When VN (cubic, Fm-3m) at ambient pressure is measured, the density is 6080 kg/m³, or 6.08 g/cm³.
Task: estimate the PBE result for VN (P4/nmm) (at 4 GPa).
Answer: unit-cell parameter a 2.868 Å, c-axis length 4.203 Å, density ρ 6.241 g/cm3, average nearest-neighbor distance 2.037 Å, min. N–1NN distance 2.037 Å and maximum distance from N to its first-shell neighbors 2.156 Å

Task: estimate the LDA result for Al₂Te₃ (P3̄m1) (+2.4% uniaxial strain along [11-20]).
Answer: density of states within about 0.2 eV of the Fermi energy 0.337 states/eV per atom

Q: What does WC give for orthorhombic OsB₂ (Pmmn)?
A: The density of states within about 0.2 eV of the Fermi energy is 0.208 states/eV per atom.

In the lab, YCo4B (P6/mmm) shows a saturation moment per atom of 0.442 μB (CeCo4B type, 4.2 K).
Task: estimate the PBEsol result for YCo₄B (P6/mmm).
Answer: magnetic moment 0.6 μB per atom

Task: estimate the LAK result for S (C2/m) (at 4.5 GPa) (remark: doubtful).
Answer: density of states within about 0.2 eV of the Fermi energy 0.123 states/eV per atom

When Si3N4 (Fd-3m) is measured, the formation enthalpy is -776 kJ/mol (powder, oxide melt drop solution calorimetry).
Q: What does rSCAN give for cubic Si₃N₄ (remark: doubtful: it includes the strain energy of another functional's geometry)?
A: The enthalpy of formation is -1.2 eV/atom.

Task: estimate the PBEsol result for SnS₂ (I4/m) (-0.75% uniaxial strain along [001]).
Answer: V/N 27 Å3/atom

Task: estimate the PBE result for BaFe₂S₄ (I4/m) (-0.5% uniaxial strain along [001]).
Answer: V/N 21 Å3/atom

Task: estimate the r2SCAN result for PbSiCSn (Pmm2).
Answer: density of states within about 0.2 eV of the Fermi energy 0.242 states/eV per atom and mean magnitude of the group velocity on the Fermi surface 9.495 10⁵ m/s

In the lab, unstrained CdS (wurtzite, P63mc) shows a hole mass of 0.8 m_e.
Q: What does GLLB-SC give for CdS (P6₃mc) (+1% biaxial strain in the (10-10) plane)?
A: The directional harmonic mean hole mass ⟨1/m_h*⟩⁻¹ is 0.410 m₀.

Task: estimate the PBEsol result for Na3NbO8 (I-42m).
Answer: enthalpy of formation -1.6 eV/atom

Q: What does r²SCAN+D4 give for ThAu (Cmcm) (+3% biaxial strain in the (001) plane) (remark: doubtful)?
A: The mean magnitude of the group velocity on the Fermi surface is 3.513 10⁵ m/s.

Q: What does PET-OMat-S (machine-learned potential) give for SrSn₂Si₂ (P3̄m1)?
A: The elastic constant C44 is 31.85 GPa.

Task: estimate the vdW-DF-cx result for PbGe₂SnTe₅ (P3m1) (P3m1 order with 10% unlike pairs).
Answer: density of states within about 0.4 eV of the Fermi energy 0.538 states/eV per atom

Task: estimate the PBEsol result for Cd₃S₂Se (Cm).
Answer: min. Cd–1NN distance 2.522 Å and maximum distance from Cd to its first-shell neighbors 2.633 Å

Task: estimate the SevenNet-0 (machine-learned potential) result for Ti₄NbN₅ (R3̄m).
Answer: lowest optical-branch frequency at the BZ center (negative for an imaginary mode) 98.83 cm-1

Task: estimate the PBE result for a 2D form of FeSe (remark: doubtful).
Answer: lowest optical-branch frequency at the BZ center (negative for an imaginary mode) 145.3 cm-1

Task: estimate the PBE result for W₆PtAl (Pm3̄) (+1% biaxial strain in the (001) plane).
Answer: density of states within about 0.2 eV of the Fermi energy 0.441 states/eV per atom, E_strained − E_unstrained 5.906 meV/atom and ⟨σ_∥⟩ (tension positive) 5.975 GPa

Q: What does PBE give for CuAu-ordered Ga₂PAs?
A: The V/N is 22 Å3/atom.

Task: estimate the PBEsol result for TaNb3C4 (C2/m) (at 4.5 GPa).
Answer: density of states within about 0.2 eV of the Fermi energy 0.350 states/eV per atom

Task: estimate the PBEsol result for Mn₃SO₆ (R3).
Answer: average electron effective mass 0.38 m₀

When SiC (3C, F-43m) is measured, the Debye temperature is 1200 K (quoted as acoustic-phonon Debye temperature, approximate). When SiC (P63mc) is measured, the longitudinal speed of sound is 12.13 km/s (ceramic, pressureless sintered Enhanced Hexoloy, residual porosity, density 3.156 g/cm3, ultrasonic). When SiC (phase not stated) is measured, the Poisson's ratio is 0.16 (ceramic, hot pressed) and the transverse speed of sound is 7.27 km/s (approximate).
Q: What does PBEsol give for SiC (P6̄m2)?
A: The elastic constant C33 is 534.5 GPa, the elastic constant C44 is 103.5 GPa, the Poisson's ratio (Voigt–Reuss–Hill average) is 0.186, the polycrystalline P-wave velocity is 11.60 km s⁻¹, the polycrystalline transverse sound velocity is 7.207 km s⁻¹ and the Debye temperature (elastic) is 1067 K.

Q: What does r2SCAN give for LiMn₂PbF₉ (C2/c)?
A: The magnetic moment is 0.6 μB per atom.

Task: estimate the r2SCAN result for TiGeSi₂O₈ (P3m1) (at 20 GPa).
Answer: volume change -11.80 %